DFT results

face-centered cubic Co | PBEsol+SOC | DOS within ~0.4 eV of EF 1.149 states/eV per atom | max. atomic spin moment ms 1.660 μ_B | maximum on-site orbital magnetic moment (absolute value) 0.076 μ_B [measured: Co (cubic close-packed (fcc), nanocrystalline, Fm-3m): ordered moment 1.8 μB (film, 21.6 nm, for Co, 300 K, SQUID magnetometry)]
tetragonal Al2LaSc in P4/mmm, No. 123, zinc-on-aluminum substitution (Zn_{Al}), with 12.5% zinc | MS-PBEl | DOS within ~0.4 eV of EF 0.568 states/eV per atom
monoclinic Cd4Se2SnTe3 in C2, No. 5 | DFT (r2SCAN) | DOS within ~0.4 eV of EF 0.147 states/eV per atom
orthorhombic Al6CoRh2Ru3 in Immm, No. 71 | DFT-PBEsol | DOS within ~0.4 eV of EF 0.504 states/eV per atom | VRH shear modulus G 127.1 GPa | VRH Young's modulus 318.2 GPa | ν (Hill average) 0.252 | speed of sound (longitudinal, polycrystalline) 6.976 km/s | shear sound speed (polycrystalline) 4.019 km/s
orthorhombic HfMoSi in Pnma, No. 62 | SCAN+rVV10 | DOS within ~0.4 eV of EF 0.407 states/eV per atom
Ti3As in I-4 | DFT (LDA) | DOS within ~0.4 eV of EF 0.951 states/eV per atom
tetragonal GaNbZr in P4/nmm, No. 129 | DFT-PBEsol | DOS within ~0.4 eV of EF 0.801 states/eV per atom
rhombohedral C4Nb2TaV in R-3m, No. 166, boron-on-carbon substitution (B_{C}) (next to 3 Nb and 3 Ta), on 1 of 16 sublattice sites | DFT (r2SCAN) | DOS within ~0.4 eV of EF 0.381 states/eV per atom
hexagonal GeNi2 in P6_3/mmc, No. 194, molybdenum-on-germanium substitution (Mo_{Ge}), with 16.7% molybdenum | r²SCAN+rVV10 | DOS within ~0.4 eV of EF 0.602 states/eV per atom
NbSi4C5 in I-4m2, N substituting for C (site 2 of 3), 1 in 25 | GFN1-xTB (tight binding) | DOS within ~0.4 eV of EF 0.360 states/eV per atom
YIrGe in Pnma | DFT (r2SCAN) | DOS within ~0.4 eV of EF 0.371 states/eV per atom
monoclinic NbSi4Ti in C2/m, No. 12 | HSEsol | DOS within ~0.4 eV of EF 0.326 states/eV per atom